First-principles data

PBEsol predicts that the (10-10) surface of ZrN (space group P63/mmc) (11.0 Å film) has an average nearest-neighbour interatomic distance of 2.235 angstrom, a distance between the top and bottom atomic planes of the slab of 9.615 angstrom and a smallest interatomic separation of 2.190 angstrom.
PBE+D3(BJ) predicts that the (110) surface of zinc-blende CdS (space group F-43m) (8.4 Å film) (remark: doubtful: it includes the strain energy of another functional's geometry) has a surface energy per unit area of 0.5 J/m².
PBE predicts that a neutral Cd-on-Te antisite (site 2 of 2) in Cd₂SeTe (space group R3m) (relative to the pure elements, supercell of 32 atoms) has a defect formation enthalpy ΔH_f of 2.5 eV.
HSE06 predicts that HfZr₂S₆ (space group P3̄m1) has a calculated band gap E_g of 0.7 eV.
LDA (VWN) gives IrCu (space group R3̄m) an average DOS within approximately ±0.2 eV of the Fermi level of 1.174 states/eV per atom and a mean carrier speed at the Fermi energy of 3.705 10⁵ m/s.
HSE06@PBE predicts that a sheet of WMoSe₄ (space group Pmma) (2 layers thick) has an ionization potential of 5.2 eV.
PBE gives PdCo₆AgIn₄ (space group Pmm2) an average DOS within approximately ±0.4 eV of the Fermi level of 1.083 states/eV per atom, a DOS spin polarization near E_F of -52.59 % and a highest spin magnetic moment among all atomic sites of 1.567 μ_B.
r2SCAN gives Cs₂TeBr₅Cl (space group I4mm) a directionally averaged hole effective mass (harmonic mean) of 1.393 m0.
PBE gives a (112̄0)-oriented surface of CuTiO₂ (space group R3̄m) (8.7 Å thick) an average DOS within approximately ±0.2 eV of the Fermi level of 0.578 states/eV per atom.
PBEsol gives a neutral O vacancy (site 3 of 3) in theta-Al₂O₃ (30-atom cell, Al-rich growth conditions) a defect formation enthalpy ΔH_f of 1.6 eV.
PBEsol predicts that Pb substituting for In (site 3 of 3) in La2CoIn8 (space group P4/mmm) (6.25% Pb) has an average DOS within approximately ±0.4 eV of the Fermi level of 0.489 states/eV per atom.
r2SCAN gives LaHg₂ (space group P6/mmm) an average DOS within approximately ±0.4 eV of the Fermi level of 0.641 states/eV per atom.
PBE+D3 gives a (110)-oriented surface of SnSiO₄ (space group C222₁) (15.3 Å thick) a calculated minimum direct band gap of 2.814 eV.
LDA gives a (110)-oriented surface of CsKSiF₆ (space group F4̄3m) (9.1 Å thick) an E_vac − E_CBM of 1.3 eV.
PBE+D3(BJ) predicts that a (11-20) film of AlBN₂ (about 7 Å thick, with antimony in place of the outermost nitrogen) has an ionization potential of 4.9 eV.
PBE gives a (010)-oriented surface of LaNiC₂ (space group Amm2) (6.9 Å thick) an average DOS within approximately ±0.2 eV of the Fermi level of 0.565 states/eV per atom.
BLYP predicts that a neutral C vacancy in Si₃C (space group P4̄m2) (32-atom cell, Si-rich growth conditions) (remark: doubtful: it includes the strain energy of another functional's geometry) has a defect formation enthalpy ΔH_f of 2.6 eV.
r2SCAN+D3(BJ) gives NbOCl₃ (space group P4̄2₁m) an a-axis lattice constant of 10.86 angstrom and a lattice constant c of 3.880 angstrom. In the lab, it shows a = 10.896, c = 3.948 Å (X-ray diffraction).
PBEsol gives TbAl4 (space group Imma) a highest spin magnetic moment among all atomic sites of 5.901 μ_B.
PBEsol predicts that CoPtAl2 (space group P21) has a mean atomic volume of 13 Å3/atom.
PBEsol gives a (101̄0)-oriented surface of HfN (space group P6₃/mmc) (8.1 Å thick) a surface energy per unit area of 2.4 J/m².
WC predicts that a neutral Al vacancy (site 3 of 6) in Al₃AsSb₂ (space group P3m1) (supercell size: 48 atoms) (remark: doubtful: the moment doesn't fit the electron count, so bands are partly filled on this k-mesh) has a total spin moment per cell of 0.691 μ_B and a highest spin magnetic moment among all atomic sites of 0.273 μ_B.
LDA predicts that a (001)-oriented surface of tetragonal PbWO₄ (5.8 Å thick) has an E_vac − E_CBM of 3.7 eV.
PBE predicts that SnC₃Si₈ (space group Cm) has a mean atomic volume of 17 Å3/atom.